DFT results

compound	symmetry	case	theory	remark	result	measured
ordered RhCd0.5Zn1.5	Cmmm	-	GGA-PBEsol	-	V/N 14.2 Å³/atom	-
MgInAlO4	Imma	-	HSE	-	computed direct band gap 4.356 eV	-
RbK2TlBr4	P2/m	(001) in-plane biaxial strain of +1.2%	HSE	-	computed direct band gap 4.715 eV	-
TlCdInI3Br3	P1	-	LDA	doubtful: it relaxed to a cell whose proportions differ from the given one's by over 8%	harmonic average of the effective mass of holes over crystal directions 1.182 mₑ; highest zone-center phonon frequency of the computed cell 180.8 1/cm; E_mix (ref. TlCdInBr6 and TlCdInI6, both P312) -9.803 meV atom⁻¹	-
Hg3SSe2	Cc	-	GGA-PBEsol	-	bulk elastic modulus 54 GPa	-
Ru3Zn2Ge	P2/m	-	HSEsol	-	computed E_gap 0.00 eV	-
TaWSe3Te	P3m1	(0001) in-plane biaxial strain of +1.5%	r2SCAN+rVV10	without LO-TO splitting	highest-frequency Γ mode without LO–TO splitting 287 1/cm	-
Al4NAs2Sb	I-4	-	HSE	-	V/N 20.1 Å³/atom	-
ordered ZrW0.5Mo1.5N3	P312	-	GGA-PBEsol	-	elastic stiffness coefficient c33 765.3 GPa; elastic stiffness coefficient c44 262.1 GPa; ν (Hill average) 0.241; polycrystalline P-wave velocity 7.921 km/s; transverse elastic wave velocity in the polycrystal 4.627 km/s; Debye temperature from elastic constants 698.3 K	-
TiRu2Al3	P4/mmm	on the lattice of TiCo2Al3	rSCAN	-	computed E_gap 0.00 eV	-
ordered In0.6Ga0.2Al0.2P	Cm	-	GGA-PBEsol	-	CBM effective mass 0.10 mₑ	-
Sr2Cu2HgO2Se2	I4/mmm	-	LDA	-	density of states within about 0.2 eV of the Fermi energy 0.059 states/eV per atom	-
ordered Ga0.75Al0.25P0.5Sb0.5	Amm2	-	r²SCAN	-	calculated density 4.608 g cm⁻³; average nearest-neighbor distance ⟨dNN⟩ 2.468 Å; a 4.099 Å; cell length b 8.189 Å; lattice constant c 11.63 Å; average nearest-neighbor distance at the 4-coordinate Sb site 2.604 Å	-
Pb6STe5	P-3m1	-	MACE-MPA-0 (machine-learned potential)	-	formation energy -0.44 eV per atom	-
Ca2NiN2	I4/mmm	-	GGA-PBEsol	doubtful: it relaxed to a cell whose proportions differ from the given one's by over 8%	V/N 14.9 Å³/atom	volume 15.56 Å³/atom (297 K, diffraction)
cubic aluminium nitride	F-43m	at a pressure of 16 GPa	r²SCAN	-	computed direct band gap 5.533 eV	AlN (F-43m): smallest direct gap 5.93 eV (film, spectroscopic ellipsometry)